First-principles data

[LDA] TiRe (Pm-3m): calculated band gap = 0.0 eV
[TASK] HgZn3SSe3 (Cm): calculated band gap = 1.8 eV
[HISS] ZnInAlS4 (I-4): calculated band gap = 3.9 eV
[HSEsol] Ba2CaB2O6 (C2/m): calculated band gap = 5.8 eV
[LDA+U] Cu2InScO4 (P2/m), on the lattice of Cu2InAlO4: calculated band gap = 2.2 eV
[SCAN] KRhSe2 (R3m), +1.5% biaxial strain in the (0001) plane: calculated band gap = 1.1 eV
[rVV10] UNI (P4/nmm) (remark: doubtful): calculated band gap = 0.0 eV
[vdW-DF3-opt1] Li7O2Cl3 (I4/mmm), on the lattice of Li7O2Br3: calculated band gap = 4.5 eV
[B1WC] orthorhombic zirconium molybdate, +0.8% biaxial strain in the (001) plane: calculated band gap = 4.6 eV
[HSE06] Mg2AgAlS4 (I-42m): calculated band gap = 3.6 eV
[HSE06] Rb2SeF4Br2 (I4/mmm): calculated band gap = 2.8 eV
[PBEsol+DMFT] Ru5Ge (P2/m), -1% uniaxial strain along [010]: calculated band gap = 0.0 eV
[HISS] Ga2PSb (P3m1), -0.5% uniaxial strain along [1-100] (remark: doubtful): calculated band gap = 0.2 eV
[DD-PBE0+SOC] NaLuO2 (P6_3/mmc): calculated band gap = 6.4 eV
[evGW@r²SCAN] RbBe4As3 (P4/mmm): calculated band gap = 1.3 eV
[PBEsol] KNa2POS3 (Cm), at 0.5 GPa: calculated band gap = 3.1 eV
[LDA] Sc2InSbTe6 (Cm): calculated band gap = 0.0 eV
[HISS] SrAg2GeSi (I4mm): calculated band gap = 0.0 eV
[PBEsol] BeZnGe2As4 (I-4), -1% uniaxial strain along [110]: calculated band gap = 0.5 eV
[mTASK] Cs2K3NaH4F2 (C2): calculated band gap = 7.3 eV
[r²SCAN] Mn7Al2 (P-3m1) (remark: doubtful): calculated band gap = 0.0 eV
[HSE12s] magnesium germanide (P4/nmm): calculated band gap = 0.0 eV [experiment: Mg2Ge (Fm-3m): band gap 0.57 eV (optical indirect gap)]
[M06-HF] Li2YRhO4 (P2/m), on the lattice of Li2ScRhO4: calculated band gap = 11.5 eV
[HSE06] α-Ga2O3 (R-3c), +3% biaxial strain in the (10-10) plane, other dimensions held: calculated band gap = 3.8 eV [experiment: unstrained Ga2O3 (α, corundum, R-3c): band gap 5.1 eV]
[PBEsol] InGa3Al4N8 (P3m1): calculated band gap = 1.3 eV
[LDA] rock-salt strontium oxide: calculated band gap = 3.2 eV [experiment: band gap 5.8 eV]
[HISS] Cd4PbS4Se (R3m): calculated band gap = 2.1 eV
[HSE06] Sr2PtNi3 (R-3m): calculated band gap = 0.0 eV
[GW (G₀W₀@HSE06)] Rb2AgCl7 (I4/mmm): calculated band gap = 2.8 eV
[HSE06] Cu4SnSb (P4/mmm): calculated band gap = 0.0 eV
[HSE06] InAu5Al (P4/mmm): calculated band gap = 0.0 eV
[TASK] NiPtH6 (R-3): calculated band gap = 0.0 eV